Calculated properties

Task: estimate the MACE-MPA-0 (machine-learned potential) result for Pt8Ge3Si (P-6m2, hexagonal) (remark: without LO-TO splitting).
Answer: maximum zone-center phonon frequency (no LO-TO splitting) 289 cm-1

Q: What does SevenNet-0 (machine-learned potential) give for HfSn2SiO8 (P2, monoclinic) (remark: without LO-TO splitting)?
A: The maximum zone-center phonon frequency (no LO-TO splitting) is 757 cm-1.

Q: What does MACE-MPA-0 (machine-learned potential) give for TaGa (Cmmm, orthorhombic) (+3% uniaxial strain along [010]) (remark: without LO-TO splitting)?
A: The maximum zone-center phonon frequency (no LO-TO splitting) is 203 cm-1.

Task: estimate the DFT (PBE) result for InSc2N3 (I4/mmm, tetragonal) (remark: without LO-TO splitting).
Answer: maximum zone-center phonon frequency (no LO-TO splitting) 559 cm-1

Q: What does DFT (PBE) give for rock salt titanium mononitride (remark: without LO-TO splitting)?
A: The maximum zone-center phonon frequency (no LO-TO splitting) is 506 cm-1.

Task: estimate the DFT (LDA) result for Al4Se3S (P3m1, trigonal) (remark: without LO-TO splitting).
Answer: maximum zone-center phonon frequency (no LO-TO splitting) 473 cm-1

Task: estimate the SevenNet-l3i5 (machine-learned potential) result for Ti3HfO8 (C2/m, monoclinic) (remark: without LO-TO splitting).
Answer: maximum zone-center phonon frequency (no LO-TO splitting) 763 cm-1

Task: estimate the PET-OMat-S (machine-learned potential) result for beta-HgS (F-43m) (remark: without LO-TO splitting).
Answer: maximum zone-center phonon frequency (no LO-TO splitting) 154 cm-1
In experiments on HgS (F-43m), the highest zone-centre phonon is 177 cm⁻¹ (film, optical spectra).

Q: What does SevenNet-0+D3(BJ) (machine-learned potential) give for InScYN3 (P3m1, trigonal) (remark: without LO-TO splitting)?
A: The maximum zone-center phonon frequency (no LO-TO splitting) is 546 cm-1.

Task: estimate the PET-OMat-S (machine-learned potential) result for AlNiCuTi (P4mm, tetragonal) (remark: without LO-TO splitting).
Answer: maximum zone-center phonon frequency (no LO-TO splitting) 292 cm-1

Q: What does DFT (PBEsol) give for Al2NiRu (P4/mmm, tetragonal) (-1.5% uniaxial strain along [100], other dimensions held) (remark: without LO-TO splitting)?
A: The maximum zone-center phonon frequency (no LO-TO splitting) is 390 cm-1.

Task: estimate the PBE+D3 result for rock salt silver(I) chloride (remark: doubtful; without LO-TO splitting).
Answer: maximum zone-center phonon frequency (no LO-TO splitting) 102 cm-1
Measurements on AgCl (Fm-3m) find a highest zone-centre phonon of 119 cm⁻¹ (25 K, far-infrared reflection).